## Ba4GeSe2 [I-42d]
r2SCAN meta-GGA results
volume: 36.0 Å³ per atom

## NaTaSe2 (sodium tantalum selenide) [P63/mmc]
r2SCAN meta-GGA results
volume: 20.2 Å³ per atom

## Ca10NiCr9O36(O2)2 [F222]
r²SCAN+U results
volume: 13.5 Å³ per atom

## intermetallic ReCoOs2 [Cmcm]
r2SCAN meta-GGA results
volume: 13.2 Å³ per atom

## SmYV2O6 (samarium yttrium vanadium oxide) [P21/m]
r2SCAN meta-GGA results
volume: 11.4 Å³ per atom

## intermetallic TiTa3Ni12 [P4/mmm]
r2SCAN meta-GGA results
volume: 11.9 Å³ per atom

## ScNiAs [Pnma]
r²SCANh results
volume: 15.1 Å³ per atom

## ScWB3 (scandium tungsten boride) [Cmcm]
r2SCAN meta-GGA results
volume: 9.9 Å³ per atom

## Tl3TaO4 (thallium tantalum oxide) [Pmn21]
HSE06 hybrid DFT results
volume: 23.0 Å³ per atom

## Ti2CoAl2Si [Cmcm]
r2SCAN meta-GGA results
volume: 14.1 Å³ per atom

## LaCo2Si2 [P21/c]
r2SCAN meta-GGA results
volume: 16.6 Å³ per atom
measured: LaCo2Si2 (I4/mmm): volume = 16.27 Å³/atom (diffraction)

## ZrTaC2 [R-3m]
r2SCAN meta-GGA results
volume: 12.0 Å³ per atom